Simulation summary

At the HSEsol level, CsCdSb [P63/mmc] shows a V/N of 39.2 A^3/atom.
At the HSEsol level, wolframite-type gallium tantalate shows a V/N of 10.4 A^3/atom.
According to r²SCAN, Ni5CeSb3 [Cmcm] (remark: the magnetic order is undecided) has a net spin moment of 0.15 μB per atom.
According to r²SCAN, RhCsF4 [C2/c] has an enthalpy of formation of -2.27 eV/atom.
According to HSE06, Ba2CdP2 [Cmc21] has a calculated bandgap energy of 1.40 eV.
At the r²SCAN level, Cu2LiO3 [C2/m] shows an enthalpy of formation of -1.07 eV/atom.
According to r²SCAN+U, CuNi4O5 [I4/m] has a net spin moment of 0.00 μB per atom.
At the r²SCAN level, ScK2H4 [I4/mmm] shows a ρ_calc of 1.81 g cm⁻³, an E_compound − E_competing phases of 149 meV per atom and a DOS at EF of 0.40 per eV per atom.
At the r²SCAN level, BaMnCuP2 [Cmme] shows a net spin moment of 0.00 μB per atom.
According to r²SCAN+rVV10, K4Sr2SnAs4 [P63cm] has a V/N of 32.6 A^3/atom.
At the PBE level, VTa4Ge3B [Cmcm] shows a net spin moment of 0.00 μB per atom.
According to r²SCAN, Au2BeGa2 [P-3m1] has a ρ_calc of 10.98 g cm⁻³, an E_compound − E_competing phases of 135 meV per atom, a cohesive energy Ec of 3.32 eV/atom and a DOS at EF of 0.27 per eV per atom.
According to r²SCAN, CaZnC2O6 [I-42d] has a net spin moment of 0.00 μB per atom.
According to r²SCAN, NiTiP [P-62m] has a bulk modulus K of 196 GPa.
At the rev-vdW-DF2 level, Li2B2O3F2 [P321] shows a ρ_calc of 2.01 g cm⁻³ and an E_compound − E_competing phases of 163 meV per atom.
As measured, KCu3Te2 (C2/m) has a volume of 23.66 Å³/atom (diffraction). According to HSE06+D3, KCu3Te2 [R-3m] (no spin) has a V/N of 21.6 A^3/atom.
According to r²SCAN, Cs2BaO4 [Fddd] has a net spin moment of 0.00 μB per atom.
According to r²SCAN, CdCaClF3 [R3m] has an enthalpy of formation of -3.05 eV/atom.
At the r²SCAN+rVV10 level, CuGd2Ge6 [C2/m] shows a V/N of 19.3 A^3/atom.
According to r²SCANh, Ra2CdWO6 [I-42m] has a calculated direct gap Eg^dir of 2.93 eV, a ρ_calc of 7.30 g cm⁻³ and an E_compound − E_competing phases of 286 meV per atom.
According to PBE, CsCl-type InY has a shear modulus G of 21.3 GPa and a modulus of elasticity in tension of 57 GPa.
At the r²SCAN+rVV10 level, AuLaSb [P63/mmc] shows an enthalpy of formation of -1.11 eV/atom.
At the PBE level, BaCsAs [P4/nmm] shows a calculated direct gap Eg^dir of 0.75 eV.
In experiments on GdAlO3 (Pnma), the volume is 10.38 Å³/atom (295 K, diffraction). According to r²SCAN, gadolinium aluminate (GdAlO3) [Pm-3m] has a V/N of 10.2 A^3/atom.